| crystal | symmetry | system | theory | remark | result | expt. |
|---|---|---|---|---|---|---|
| CrP | P63/mmc | - | LDA | - | density of states within about 0.2 eV of the Fermi energy 0.637 states/eV per atom; mean Fermi speed 3.454 10⁵ m/s | - |
| AuIn3 | P63/mmc | - | PBEsol | doubtful | density of states within about 0.2 eV of the Fermi energy 0.437 states/eV per atom | - |
| ZrPCl | P3m1 | +2.4% biaxial strain in the (0001) plane | PET-OMAD-S+D3(BJ) (machine-learned potential) | without LO-TO splitting | highest optical phonon frequency at Γ 339 cm⁻¹ | - |
| As2Cu3Pt | P-4m2 | under +4.5% shear between [001] and [110] | MACE-MPA-0 (machine-learned potential) | - | energy difference ΔE with respect to the unstrained lattice -0.265 meV atom⁻¹; shearing stress -0.259 GPa | - |
| As2K2Ti | Ibam | - | PBE | - | formation energy -0.66 eV/atom | - |
| NiPd2PtSi2 | P-4m2 | - | PBE | doubtful: it includes the strain energy of another functional's geometry | formation energy -0.55 eV/atom | - |
| NbO10Ta3 | Pm | at 10 GPa | PBEsol | - | orientationally averaged effective hole mass (harmonic average) 1.911 m_0 | - |
| A15 AuNb3 | - | uniaxially strained by -1% along [111] | PET-OMAD-S (machine-learned potential) | - | energy difference ΔE with respect to the unstrained lattice 0.497 meV atom⁻¹; axial stress under uniaxial loading (tensile positive) -0.995 GPa | - |
| CdHgSe2 | P3m1 | at 3 GPa | MS2 | - | volume per atom 27.5 Å³/atom | - |
| BaHfMgO6Zr | Pmmm | - | PBE | - | volume per atom 14.3 Å³/atom | - |
| Rb4S4Sn | P-43m | - | PET-MAD-S 1.6 (machine-learned potential) | - | volume per atom 34.1 Å³/atom | Rb4S4Sn (P-43n): volume = 33.81 Å³/atom (294 K, diffraction) |
| C3Si2Sn3 | P3m1 | - | PBEsol+SOC | doubtful: it includes the strain energy of another functional's geometry | formation energy 0.75 eV/atom | - |